DFT results

Ba2YAlO5 [Imma] / SCAN+rVV10 / calculated smallest direct gap 3.422 eV
TaNb3Au [Cmmm] / PET-OMat-S (machine-learned potential) / polycrystalline transverse sound velocity 1.735 km/s / θ_D from elastic constants 222.6 K
Zr5Li [P4/mmm] / DFT-LDA / near-Fermi-level density of states (DOS, window half-width ≈ 0.2 eV) 1.073 states/eV per atom
wurtzite InP, -1.6% uniaxial strain along [11-20] / r2SCAN meta-GGA / average volume per atom 25.6 A^3/atom [experimental value: unstrained InP (F-43m): volume 25.03 Å³/atom (diffraction)]
TaZrCrRu [P4mm] / r2SCAN+rVV10 / near-Fermi-level density of states (DOS, window half-width ≈ 0.2 eV) 0.531 states/eV per atom / mean Fermi speed 4.429 10⁵ m/s / spin polarisation near the Fermi level -57.23 % / largest local magnetic moment (spin contribution) 1.334 μ_B
AgAl5 [P-1] / DFT (PBEsol) / compression modulus 89 GPa
Ga2O3 [R-3], on the lattice of Al2O3 / GW (G0W0 from HSE06) / calculated band gap 7.02 eV [experimental value: unstrained Ga2O3 (β, monoclinic): band gap 4.8 eV (approximate)]
K4Pb2Bi3Sb [Cm] / optB86b-vdW / near-Fermi-level density of states (DOS, window half-width ≈ 0.4 eV) 0.559 states/eV per atom
Y2LuRu2In [I4/mmm] / r2SCAN+SOC / heat of formation -0.50 eV per atom
Sr2AgAs [R-3m] / r2SCAN meta-GGA / wavenumber of the lowest-lying optical phonon at the Brillouin zone centre (negative if imaginary) 61.09 1/cm / Tr(κ_L)/3 at room temperature 0.937 W/m·K / basal-plane (⊥ c) lattice thermal conductivity at room temperature 1.037 W/m·K / lattice thermal conductivity parallel to c (300 K) 0.736 W/m·K / direction-averaged lattice contribution to the thermal conductivity at room temperature with every element isotopically pure 0.938 W/m·K
TiFeCo3Au [R3m] / DFT (PBEsol) (remark: doubtful) / mixing enthalpy with respect to F-43m TiCo4Au and F-43m TiFe4Au -22.54 meV/atom / Voigt-Reuss-Hill Poisson ratio ν_VRH 0.294 / longitudinal wave speed c_L in a polycrystal 5.430 km/s / polycrystalline transverse sound velocity 2.935 km/s / θ_D from elastic constants 422.8 K
Cd4Zn2STe5 [P3m1] / r2SCAN meta-GGA (remark: doubtful) / mean electronic dielectric constant ε_∞ 7.545 / static refractive index n(0) averaged over directions 2.747
K2HfWO6 [Fm-3m] / WC (remark: doubtful) / hole effective mass (harmonic mean over directions) 1.569 m_0
Ba2CN2Cl2 [C2/m] / SevenNet-0+D3(BJ) (machine-learned potential) / modulus of rigidity (Hill average) 10.66 GPa / modulus of elasticity (Hill average) 29.26 GPa / max. Γ phonon freq. (computed cell) 2042 1/cm / Voigt-Reuss-Hill Poisson ratio ν_VRH 0.373 / longitudinal wave speed c_L in a polycrystal 3.766 km/s / polycrystalline transverse sound velocity 1.697 km/s
Ba2CuZnGa2 [P-6m2] / PET-OMAD-S (machine-learned potential) / compression modulus 39 GPa
BAl4PSb4 [R3m] / MS-PBEl / near-Fermi-level density of states (DOS, window half-width ≈ 0.2 eV) 0.026 states/eV per atom
EuCu2Sn2 [C2/m] / r2SCAN meta-GGA / wavenumber of the lowest-lying optical phonon at the Brillouin zone centre (negative if imaginary) 84.01 1/cm
HfZr3Pd2 [P4mm] / DFT (PBEsol) / wavenumber of the lowest-lying optical phonon at the Brillouin zone centre (negative if imaginary) 71.67 1/cm
V3Cu2 [I4/mmm] / DFT (PBEsol) / average volume per atom 12.3 A^3/atom
Cu2GaScS4 [I-42m] / r2SCAN meta-GGA (remark: without LO-TO splitting) / top zone-centre optical mode 373 1/cm
In2GaAl3As6 [P31m] / r2SCAN meta-GGA / average volume per atom 24.6 A^3/atom
CdHg3Te4 [R3m], at 2 GPa / HSE06 hybrid DFT / average volume per atom 33.8 A^3/atom
MgZnO2 [P4/mmm], -1% uniaxial strain along [110] / revTPSS / calculated smallest direct gap 2.925 eV [experimental value: MgZnO2 (alloy, P63mc): band gap 4.5 eV (film)]
InAlB2N4 [Pm] / DFT-LDA (remark: doubtful: it includes the strain energy of another functional's geometry) / heat of formation -0.86 eV per atom
Zn3S2Te [R3m] / r2SCAN meta-GGA / average volume per atom 22.5 A^3/atom
Ti3AlC [Pm-3m] / DFT-LDA / near-Fermi-level density of states (DOS, window half-width ≈ 0.2 eV) 0.571 states/eV per atom
V2W3CN4 [P3m1] / PET-OMat-S (machine-learned potential) / single-crystal elastic constant C44 170.2 GPa / Voigt-Reuss-Hill Poisson ratio ν_VRH 0.249 / longitudinal wave speed c_L in a polycrystal 7.155 km/s / polycrystalline transverse sound velocity 4.134 km/s / θ_D from elastic constants 639.0 K
HgMnSeTe [P3m1] / PET-OMat-S (machine-learned potential) (remark: not the ground state) / average volume per atom 31.1 A^3/atom
H6O2ICl [R3m] / vdW-DF-C09 (remark: doubtful: it relaxed to a cell whose proportions differ from the given one's by over 8%) / hole effective mass (harmonic mean over directions) 1.371 m_0 / modulus of rigidity (Hill average) 9.27 GPa / modulus of elasticity (Hill average) 23.53 GPa / single-crystal elastic constant C11 44.64 GPa / single-crystal elastic constant C12 18.95 GPa / single-crystal elastic constant C13 12.03 GPa
Ca6InGaO2 [Fm-3m] / MACE-MPA-0 (machine-learned potential) / heat of formation -1.46 eV per atom
AgCuIn2S4 [I-4] / DFT (PBEsol) / average volume per atom 22.2 A^3/atom
ScBiSb2Se2Te4 [Pm] / r2SCAN+D3(BJ) / mean interatomic distance between antimony and its 6 nearest neighbouring atoms 2.995 angstrom / mean interatomic distance between bismuth and its 6 nearest neighbouring atoms 3.104 angstrom